With GGA-PBE, we obtain for stannite Cu2CdSnS4 (I-42m) an average volume per atom of 21.8 Å^3/atom. With PET-OMat-S (machine-learned potential), we obtain for Pd5PtZnAl intermetallic (P4/mmm) an E_mix (ref. Pt6ZnAl and Pd6ZnAl, both P4/mmm) of -4.985 meV per atom. With GGA-PBE, we obtain for the (001) surface of orthorhombic NiGe (Pnma) (11.5 Å film) an electron work function of 4.39 eV. With GGA-PBE, we obtain for a (100) film of InGaO3 (about 13 Å thick (on the ordered crystal's own axes)) an ionization energy of 6.70 eV. With GGA-PBEsol, we obtain for the (010) surface plane of Ge2Sb2Te5 (Cm) (thickness t = 6.1 Å) (remark: doubtful: it includes the strain energy of another functional's geometry) a γ_surf of 0.21 J m⁻². Calculations on Ba2SrCaTi4O12 (I4/mmm) with MACE-MPA-0 (machine-learned potential) yield an average volume per atom of 12.6 Å^3/atom. With GGA-PBEsol, we obtain for ScInGaAlO6 (R3) a θ_D from elastic constants of 613.8 K. Calculations on a two-dimensional structure of Ti3GeS4Se4 with LDA yield an electronic DOS in a window of about ±0.4 eV centered on the Fermi energy of 0.252 states/eV per atom. With LDA, we obtain for rocksalt TaC (Fm-3m) an electronic DOS in a window of about ±0.2 eV centered on the Fermi energy of 0.305 states/eV per atom and a mean carrier speed at the Fermi energy of 9.758 10⁵ m/s. Calculations on the (110) surface plane of monoclinic GaAlO3 (C2/m) (thickness t = 11.6 Å) with HSE06@PBE yield a calculated energy band gap of 3.72 eV. In the lab, GaAlO3 (alloy, R-3c) shows a band gap of 6.45 eV (film, XPS energy-loss onset). Calculations on the (001) surface of TiO2 (Pnma) (9.0 Å film) with GGA-PBE (remark: doubtful: it includes the strain energy of another functional's geometry) yield a γ_surf of 0.65 J m⁻². Measurements on TiO2 (rutile, P42/mnm) find a mean surface energy of 2.2 J/m² (calorimetry). With TPSS, we obtain for N substituting for C (next to 4 C) in SiC (Pmm2) (+2.4% biaxial strain in the (010) plane, 1/16 doping) (remark: doubtful: it includes the strain energy of another functional's geometry) a ΔE_sub of 1.85 eV. Calculations on a two-dimensional structure of platinum cadmium antimonide (PtCdSb3) (I4mm) (3-layer) with PBE+D3(BJ) yield a mean NN distance of 2.838 Å, a vertical distance between the top and bottom atoms of 22.08 Å and an average interlayer spacing of 8.194 Å. With rigid-ion Morse (force field), we obtain for zinc zirconium titanium oxide (Zn2ZrTiO6) (C2/m) (remark: doubtful: the cell and its end members may not have kept one structure) an E_mix (ref. ZnZrO3 and ZnTiO3, both C2/m) of 7.834 meV per atom. Calculations on Fe substituting for Ti in TiPN3 (Amm2) (1 in 6) with r²SCAN yield a total magnetization of the cell of 4 Bohr magnetons and a maximum atom-resolved spin moment of 3.098 Bohr magnetons. Calculations on a sheet of 1T-TiSe2 (P-3m1) (1 layer) with vdW-DF yield an electron work function of 5.35 eV. With GGA-PBEsol, we obtain for the (001) surface plane of rocksalt HfN (Fm-3m) (thickness t = 11.2 Å) a γ_surf of 1.74 J m⁻². Calculations on Mg substituting for In (site 1 of 2) in indium aluminum phosphide (In2AlP3) (P3m1) (sublattice concentration 1/8) with LDA yield a calculated widest gap in the density of states around E_F of 1.083 eV and a calculated E_gap (HOMO-LUMO) of 0.000 eV. With GGA-PBE, we obtain for In2AlGaAs2Sb2 (Pm) an average volume per atom of 29.8 Å^3/atom. With GGA-PBE, we obtain for a neutral O interstitial in NaLiO (P63/mmc) (24-atom cell) a largest host-atom relaxation distance of 0.728 Å. With r2SCAN+D3(BJ)-ATM, we obtain for lanthanum sulfide (LaS) (I4/mmm) an average volume per atom of 25.2 Å^3/atom. In the lab, LaS (Fm-3m) shows a volume of 24.24 Å³/atom (diffraction). With MACE-MPA-0 (machine-learned potential), we obtain for Sn2Si6Ge3C5 (Imm2) an average volume per atom of 15.6 Å^3/atom. With SCAN, we obtain for the (001) surface plane of rocksalt RbBr (Fm-3m) (thickness t = 13.6 Å) a calculated energy band gap of 4.95 eV. As measured, bulk RbBr (rocksalt, Fm-3m) has a band gap of 7.4 eV. With GGA-PBEsol, we obtain for F substituting for N (next to 4 Ta and 2 W) in tantalum tungsten nitride (TaWN2) (Pmm2) (6.25% F doping) (remark: doubtful: the result may have an error that comes from the set-up or the analysis) a mean dopant–neighbour distance over the 6 closest atoms of 2.242 Å. Calculations on the (110) surface plane of zincblende InP (F-43m) (thickness t = 8.3 Å) with HSE06@PBE yield a calculated energy band gap of 1.93 eV. Experimentally, bulk InP (F-43m) has a band gap of 1.3 eV (300 K). With GGA-PBEsol, we obtain for Ti2CN (Amm2) an electronic DOS in a window of about ±0.4 eV centered on the Fermi energy of 0.304 states/eV per atom. With GGA-PBE, we obtain for the (11-20) surface of PtHg2GaPb2 (R-3m) (7.1 Å film) a mean NN distance of 2.827 Å, a vertical distance between the film's topmost and bottommost nuclei of 5.205 Å and a shortest nearest-neighbor distance of 2.768 Å. With GGA-PBEsol, we obtain for rocksalt CsH (Fm-3m) a static dielectric constant of 9.7. Calculations on a sheet of Bi2Te3 (R-3m) (2 layers) with HSEsol yield an ionization energy of 5.27 eV. When Bi2Te3 (R-3m) is measured, the ionisation energy is 5.3 eV (photoemission threshold). Calculations on the (11-20) surface of GaAlNAs (R3m) (3.6 Å film) with GGA-PBEsol yield a γ_surf of 0.27 J m⁻². Calculations on the (11-20) surface of alpha-LiAlO2 (R-3m) (14.0 Å film) with PET-OMAD-S (machine-learned potential) yield a γ_surf of 2.19 J m⁻². Calculations on elpasolite Cs2NaScF6 (Fm-3m) with GGA-PBEsol yield an average volume per atom of 17.0 Å^3/atom.